First-principles data

| Crystal | Space group | System | Functional | Remark | Result | experiment |
|---|---|---|---|---|---|---|
| SrCu3O4 | #223 | indium-for-copper substitution, 1/12 substitution | BEEF-vdW | - | DOS near EF (about ±0.4 eV) 0.402 states/eV per atom | - |
| zirconium diselenide (ZrSe2) | #187 | two-dimensional crystal, 2 layers thick | HSE06+D3 | - | valence band maximum below the vacuum level 6.06 eV | ZrSe2 (P-3m1): ionisation energy = 6.12 eV (single crystal, (001) face, photoemission) |
| IrPt3 | Pm-3m | - | HSE06 | - | DOS near EF (about ±0.4 eV) 1.021 states/eV per atom | - |
| Hf2TiSe3Te3 | #156 | - | r2SCAN+D3(BJ) | - | unit-cell edge length a 3.788 Å; cell length c 19.47 Å | - |
| ordered Hg0.5Zn0.5S0.75Te0.25 | #156 | (11-20) surface plane, 6.1 Å thick layer | LDA | - | conduction band minimum below the vacuum level 4.25 eV | - |
| MoCo8 | #139 | (1 1 0) surface plane, 15.8 Å thick layer | PBEsol+DMFT | - | largest long-lived d-shell local moment in the paramagnetic state 0.917 μB; maximum instantaneous local moment of a d shell 1.764 μB; quasiparticle mass enhancement 1/Z 2.087 | - |
| Ti2NbMo5 | #139 | - | LDA (VWN) | - | DOS near EF (about ±0.4 eV) 1.038 states/eV per atom | - |
| ordered In0.2Ga0.2Al0.6Sb | #44 | - | PBEsol | - | volume 30.1 A^3/atom | - |
| FrLiPo | #129 | (1 0 0) surface plane, 12.9 Å thick layer | r2SCAN+SOC | doubtful: it includes the strain energy of another functional's geometry | specific surface energy 0.24 J/m^2 | - |
| Ca2TaPt3Si4 | #115 | neutral missing silicon atom (site 1 of 3), 40-atom host supercell | r2SCAN | - | DOS near EF (about ±0.4 eV) 0.398 states/eV per atom | - |
| Y2ScAu | #44 | (1 0 0) surface plane, 5.4 Å thick layer | SCAN+rVV10 | - | DOS near EF (about ±0.2 eV) 1.175 states/eV per atom | - |
| ZrPtIn | #216 | neutral missing platinum atom, 24-atom supercell, referenced to the pure elements | r2SCAN+SOC | - | formation energy 3.22 eV | - |
| SrCo2Al9 | #191 | nickel-for-cobalt substitution, 1/4 substitution | BEEF-vdW | - | DOS near EF (about ±0.4 eV) 0.241 states/eV per atom | - |
| WMoRhAl5 | P4/mmm | Zn substituting for Al (next to 6 Al, 2 Mo, 2 Rh and 2 W), 1 in 20 | r2SCAN | - | DOS near EF (about ±0.4 eV) 0.604 states/eV per atom | - |
| InGaAlP3 | #9 | (0 1 0) surface plane, 17.8 Å thick layer | r2SCAN+D3(BJ) | - | specific surface energy 1.08 J/m^2 | - |
| SrHOCl | #186 | (11-20) surface plane, 6.2 Å thick layer | HSE06 | - | valence band maximum below the vacuum level 6.85 eV | - |
| MnCo3 | #139 | - | PBEsol | doubtful | elastic stiffness constant C33 335.3 GPa; elastic stiffness constant C44 210.5 GPa; maximum atom-resolved spin moment 2.177 μB; VRH Poisson's ratio 0.200; polycrystalline longitudinal sound velocity 6.644 km/s; vt (polycrystal) 4.068 km/s | Co0.75Mn0.25 (alloy, Fm-3m): ordered moment = 0.6 μB (for Co, average moment) |
| LuZn12 | C2/m | In substituting for Zn (10-fold site), 1 in 24 | N12 | - | DOS near EF (about ±0.4 eV) 0.220 states/eV per atom | - |
| Cu2ZrSTe2 | C2/m | - | HSEsol | - | average electron effective mass 0.96 m_e | - |
| MgV2O2F8 | - | neutral missing fluorine atom (site 2 of 3) in a sheet, 26-atom host supercell | r2SCAN | doubtful | conduction band minimum below the vacuum level 6.58 eV | - |
| ordered Hf0.5Zr0.5I1.5Br0.5Cl | #1 | - | r2SCAN+D3(BJ) | - | mean Br–neighbor distance (2 nearest neighbors) 2.690 Å | - |
| Sr3PtSn3 | #2 | neutral nitrogen interstitial, 28-atom supercell, referenced to the pure elements | optB88-vdW | doubtful: it includes the strain energy of another functional's geometry | formation energy -0.28 eV | - |
| Ti3InN2 | #194 | neutral missing titanium atom (6-fold site), 48-atom host supercell | PBEsol+DMFT | - | largest long-lived d-shell local moment in the paramagnetic state 0.167 μB; maximum instantaneous local moment of a d shell 1.541 μB | - |
| V2Si2O7 | #227 | fluorine-for-oxygen substitution (next to 4 V), 1/28 substitution | r2SCAN+rVV10 | doubtful: it includes the strain energy of another functional's geometry | substitution energy E_sub 1.25 eV | - |
| Sn3Ge3Si | Cm | neutral Si vacancy (next to 1 Ge, 1 Si and 2 Sn), 42-atom cell, from the pure elements | PBEsol | doubtful: a label or description may not fit the structure that was computed | formation energy 1.35 eV | - |
| D022 TaPd3 | - | - | HISS | - | DOS near EF (about ±0.4 eV) 0.258 states/eV per atom | - |
| ZB indium arsenide | - | tellurium-for-indium substitution, 1/16 substitution | PBEsol | doubtful | substitution energy E_sub 2.34 eV | - |
| ordered KLiS0.5Se0.5 | #99 | phosphorus-for-sulfur substitution, 1/4 substitution | rMS-RPBEl | - | total magnetic moment per cell 1 μB; maximum atom-resolved spin moment 0.305 μB | - |
| Ge3Si11 | #8 | magnesium-for-silicon substitution (site 4 of 11), 4.55% Mg-doped | HSE06 | - | theoretical widest gap in the density of states around EF 0.322 eV; theoretical electronic gap between occupied and empty levels 0.000 eV | - |
| Rb2ReBr6 | #225 | - | r2SCAN+SOC | not the ground state | maximum atom-resolved spin moment 2.424 μB; maximum on-site orbital magnetic moment (absolute value) 0.017 μB | - |
| Zr3TiWSi3 | #188 | neutral titanium-on-tungsten antisite, 32-atom host supercell | r2SCAN | - | avg. 1NN radial relaxation around the defect (+ outward, − inward) 0.003 Å; maximum change in position of a host atom 0.019 Å | - |
| CrTiWN3 | #156 | neutral oxygen interstitial, 24-atom host supercell | PBEsol | doubtful | DOS near EF (about ±0.4 eV) 0.489 states/eV per atom; DOS spin polarization near EF 4.92 %; total magnetic moment per cell 1.136 μB; maximum atom-resolved spin moment 1.025 μB | - |